Calculated properties

With DFT-PBEsol, we obtain for Li3Fe3PdO8 [No. 166] ((0001) in-plane biaxial strain of +0.8%) (remark: doubtful: two programs disagree under PBEsol) a density of electronic states g(E) within roughly 0.4 eV on either side of the Fermi level of 0.394 states/eV per atom.
Calculations on FeCoB2 [No. 11] (shear strain of +2.4% between the [100] and [010] directions) with DFT-PBEsol yield a net magnetization of 0.25 μ_B/atom.
Calculations on rutile titanium(IV) oxide with GW (G0W0 from PBE) yield a calculated energy band gap of 3.10 eV. Experiment gives TiO2 (P42/mnm) a band gap of 3.0 eV (rutile).
Calculations on pyrite-type SiO2 [Pa-3] (at 8 GPa) with BKS (force field) yield a mean atomic volume of 7.0 Å3/atom. In the lab, SiO2 (P3121) at ambient pressure shows a volume of 12.62 Å³/atom (diffraction).
With DFT-PBEsol, we obtain for InScSe3 [No. 194] a lowest optical phonon frequency at Γ (imaginary shown as negative) of 28.02 cm^-1.
With SevenNet-0 (machine-learned potential), we obtain for CuScF4 [No. 166] a mean atomic volume of 12.5 Å3/atom.
Calculations on Fe2GeS4 [Fd-3m] (-1.6% biaxial strain in the (001) plane) with PET-OMat-S (machine-learned potential) yield a mean atomic volume of 16.2 Å3/atom.
Calculations on Cd2STe [P4/mmm] with DFT-PBE yield a D_calc of 6.445 g/cm^3, an avg. NN distance r_NN of 2.913 Å, a cell length a of 4.120 Å, a c of 5.837 Å and an average Cd-site bond length (6 nearest neighbors) of 2.915 Å.
With DFT-PBE, we obtain for Fe3P2O10 [No. 12] (uniaxial ε_[100] = +2%, ε_⊥ = 0) a calculated energy band gap of 0.00 eV.
With DFT-PBE, we obtain for brannerite-type cadmium metavanadate a calculated energy band gap of 2.15 eV.
With PBE+D3(BJ), we obtain for Sb2Se2Te [R-3m] (+3% biaxial strain in the (0001) plane) (remark: without LO-TO splitting) a maximum zone-center phonon frequency (no LO-TO splitting) of 180 cm^-1.
Calculations on ZnGe2O5 [No. 63] with rigid-ion Morse (force field) yield a bulk modulus B of 191 GPa.
With DFT (LDA), we obtain for ordered W0.5Mo0.5B [No. 119] a density of electronic states g(E) within roughly 0.2 eV on either side of the Fermi level of 0.330 states/eV per atom.
Calculations on Nb2S5 [No. 55] with DFT-PBE (remark: doubtful) yield a cell length a of 6.257 Å.
With PBE+D3, we obtain for lithium bismuthate [No. 148] (remark: without LO-TO splitting) a maximum zone-center phonon frequency (no LO-TO splitting) of 523 cm^-1.
Calculations on copper(I) arsenide [No. 220] (uniaxial strain ∥ [001]: -1.5%) with DFT (LDA) yield a D_calc of 8.480 g/cm^3, an avg. NN distance r_NN of 2.373 Å, a shortest As–X distance (X in the first shell) of 2.370 Å, a longest As bond length in the first coordination shell of 2.546 Å and an average Poisson strain of 0.575 %. In experiments on unstrained Cu3As (cubic, I-43d), the density is 8 g/cm³.